Calculated properties

chalcopyrite AgGaSe2 was studied in PBEsol, where its cell volume per atom equals 24.3 Å^3/atom. Measurements on it find a volume of 24.42 Å³/atom (diffraction).
Cd3Se2Te in P-3m1, #164 was studied in PBEsol, where its mass density equals 7.213 g/cm^3, its mean nearest-neighbour (NN) spacing equals 2.851 Å, its cell parameter a equals 4.047 Å, its c equals 10.11 Å and its mean distance d_avg of the 6 nearest atoms from the Cd site equals 2.882 Å.
Nd2MnO4 in Fmmm, #69 was studied in HSE06, where its theoretical E_gap equals 0.00 eV.
Within LDA, a 2D sheet of TiSe2 (remark: without LO-TO splitting) is found to have a highest optical phonon frequency at Γ of 312 cm-1.
ordered In0.5Al1.5BN3 in P3m1, #156 was studied in LDA, where its electron band mass equals 0.53 mₑ.
Within rVV10, ordered Sn0.5Ge0.5Se0.5Te0.5 in Pm, #6 is found to have a theoretical direct band gap of 0.432 eV.
ordered K0.4Na0.6Br in I4/mmm, #139 was studied in PET-MAD-S 1.6 (machine-learned potential), where its lowest optical phonon frequency at Γ (imaginary shown as negative) equals 30.59 cm-1.
Within PBE, Mn in Im-3m, #229 (remark: not the ground state) is found to have a mass density of 8.288 g/cm^3, a mean nearest-neighbour (NN) spacing of 2.427 Å, a cell parameter a of 2.803 Å and a mean distance d_avg of the 8 nearest atoms from the Mn site of 2.427 Å. As measured, Mn (α, A12, I-43m) has a density of 7.43 g/cm³ (293 K).
GeSn2N4 in Pm was studied in MACE-MPA-0 (machine-learned potential), where its VRH shear modulus G equals 35.95 GPa, its E_Hill equals 98.72 GPa, its isotropic Poisson ratio (VRH) equals 0.373, its theoretical Vickers hardness (Hv, empirical model) equals 5.428 GPa, its longitudinal wave velocity of the polycrystalline aggregate equals 5.650 km s⁻¹ and its shear sound speed (polycrystalline) equals 2.542 km s⁻¹.
ordered Cd0.5Mg0.5S0.5Se0.5 in P3m1, #156 was studied in PBE, where its electron band mass equals 0.16 mₑ.
zincblende Si0.5Ge0.5 (under biaxial strain of +2.4% in the (110) plane) was studied in r2SCAN (remark: without LO-TO splitting), where its highest optical phonon frequency at Γ equals 408 cm-1. Experiment gives Si0.5Ge0.5 (diamond-type random alloy, Fd-3m) a highest zone-centre phonon of 490 cm⁻¹ (film, 300 K, Raman scattering).
Within PBEsol, Ta2Ti3Si in P6_3/mmc, #194 is found to have a mass density of 9.286 g/cm^3, a mean nearest-neighbour (NN) spacing of 2.648 Å, a cell parameter a of 5.053 Å, a c of 8.631 Å and a mean distance d_avg of the 6 nearest atoms from the Ti site of 2.561 Å.